First-principles data

Ba3Mg2Zn [P4/mmm], (110) surface, 11.6 Å film | vdW-DF2 | work function: 2.90 eV
PdTe [R3m], Bi substituting for Te, 16.7% Bi | r2SCAN | lattice constant a: 11.26 Å | lattice constant c: 3.785 Å | mean distance from the doped site to its 5 nearest neighbours: 2.799 Å | change in volume per atom: 0.778 %
PdPtSb2 [P-3m1], (10-10) surface, 7.1 Å film | r²SCAN+SOC | work function: 4.72 eV
InSb2Se, neutral vacancy on the In sublattice (V(In)) in a sheet, pure-element reservoirs, 36-atom supercell | TM (remark: doubtful: it includes the strain energy of another functional's geometry) | formation energy: 1.41 eV
Al4NP2As [#8], neutral N antisite on the As site (N(As)), 32-atom host supercell | HSE06 | calculated widest gap near the Fermi level: 0.977 eV | calculated gap between filled and empty levels: 0.977 eV
FePtPdNi [R3m], (11-20) surface, 5.3 Å film | HSE06 | density of states within about 0.2 eV of the Fermi level: 0.290 states/eV per atom | spin polarisation near the Fermi level: -37.78 % | largest spin moment on one atom: 3.443 μB
Ca3CrN3 [Cmcm] | r²SCAN+rVV10 | net magnetic moment: 0.14 μB/atom
L12-ordered CoNi3 | r2SCAN | net magnetic moment: 1.04 μB/atom; vs experimental value: CoNi3 (alloy, Fm-3m): saturation moment per atom = 0.9625 μB (magnetic induction)
Pd7In3 [C2/m], neutral Pd-on-In antisite (next to 12 Pd), 30-atom cell | vdW-DF-C09 | density of states within about 0.4 eV of the Fermi level: 0.485 states/eV per atom
Pd2NiAu [R-3m], (11-20) surface, 4.1 Å film | SevenNet-0 (machine-learned potential) | surface energy: 1.47 J/m2
Co5Ni2 [C2/m], (001) surface, 10.8 Å film | PBEsol | net magnetic moment: 1.41 μB/atom
beta-RbCrCl3 [C2/m], (100) surface, 18.0 Å film | PBEsol (remark: not the ground state) | ionization energy: 3.25 eV
Mg4ZnSe5 [R3m] | PBEsol | mean electron effective mass: 0.16 m_e
(010) Ru3Co2Cu surface [#38], 6.6 Å thick film | PBEsol | density of states within about 0.2 eV of the Fermi level: 1.386 states/eV per atom | spin polarisation near the Fermi level: 3.33 % | largest spin moment on one atom: 1.644 μB
(100) Cs2RbI3 surface [#71], 5.3 Å thick film | r2SCAN | calculated smallest direct gap: 4.399 eV
TaAu5 [#123] | OFR2 (remark: doubtful: it includes the strain energy of another functional's geometry) | formation energy: -0.05 eV/atom